Q: What does hybrid DFT (HSE06) give for ordered K₂S₀.₅Te₀.₅ (R-3m)?
A: The ΔHf is -1.12 eV atom⁻¹.

Q: What does rVV10 give for Hf₃Se₂ (I4/mmm) (+1% uniaxial deformation along [110])?
A: The min. optical phonon freq. at Γ (imag. as negative) is 68.63 cm⁻¹.

Q: What does DFT-PBEsol give for WVN₂ (P-6)?
A: The elastic stiffness coefficient c33 is 893.9 GPa, the elastic stiffness coefficient c44 is 213.9 GPa, the VRH Poisson's ratio is 0.229, the longitudinal acoustic velocity (polycrystalline average) is 7.786 km/s, the transverse wave speed cT in a polycrystalline solid is 4.615 km/s and the Debye temperature from elastic constants is 725.4 K.

Q: What does r2SCANh give for stannite Cu2ZnGeS4 (I-42m)?
A: The calculated VBM–CBM gap is 1.54 eV.
When it is measured, the band gap is 2.25 eV (stannite, 300 K, direct).

Q: What does hybrid DFT (HSE06) give for HgS (P63mc)?
A: The calculated lowest direct band-gap energy E_dir is 0.415 eV.
Measurements on HgS (P3121) find a band gap of 2.0 eV (red form).

Q: What does DFT (LDA) give for MgCdZn2O4 (I-4m2) (+3% biaxial strain in the (001) plane, other dimensions held)?
A: The energy relative to the unstrained structure is 21.64 meV/atom and the mean in-plane normal stress in the tension-positive convention is 10.43 GPa.

Task: estimate the PET-MAD-S 1.6 (machine-learned potential) result for PbMgSSe (R3m).
Answer: mean atomic volume 23.4 Å3/atom

Task: estimate the DFT (r2SCAN) result for Lu₂Si₂O₇ (Fd-3m).
Answer: calculated lowest direct band-gap energy E_dir 5.886 eV
Measurements on Lu2Si2O7 (C2/m) find an optical gap of 7.15 eV (10 K, exciton peak in synchrotron VUV luminescence excitation).

Task: estimate the r2SCAN+D3(BJ) result for GeH₃Cl (Cmc2₁).
Answer: mean atomic volume 15.9 Å3/atom

Task: estimate the r2SCAN+rVV10 result for alpha-PbO (P4/nmm) (+1.6% uniaxial deformation along [100]) (remark: without LO-TO splitting).
Answer: highest Γ-point phonon frequency 423 cm⁻¹

Task: estimate the hybrid DFT (HSE06) result for Cu2SnGaP4 (I-4) (on the lattice of Cu2SnSiP4).
Answer: average DOS within approximately ±0.2 eV of the Fermi level 0.380 states/eV per atom

Task: estimate the DFT (r2SCAN) result for Hf₃NbRu₂ (I-4m2).
Answer: ΔHf -0.44 eV atom⁻¹

Q: What does DFT (r2SCAN) give for V₄Mo₃ (R-3m)?
A: The resistivity ρ at 300 K is 13.8 μΩ cm.

Q: What does DFT (LDA) give for Sc4MgZn3Sn4 (Imm2)?
A: The average DOS within approximately ±0.4 eV of the Fermi level is 0.464 states/eV per atom.

Task: estimate the hybrid DFT (HSE06) result for Nb₂TiSiC₄ (P3m1).
Answer: calculated VBM–CBM gap 0.00 eV

Q: What does DFT-PBEsol give for ordered ZnSe₀.₂₅Te₀.₇₅ (R3m) (remark: doubtful)?
A: The mean high-frequency relative permittivity is 8.891, the Tr(κL)/3 at room temperature is 10.09 W m-1 K-1, the lattice thermal conductivity perpendicular to the c axis at room temperature is 10.31 W m-1 K-1, the κL,c(300 K) is 9.658 W m-1 K-1, the average lattice thermal conductivity of the isotopically pure crystal at room temperature is 10.45 W m-1 K-1 and the zero-frequency electronic refractive index (directional average) is 2.982.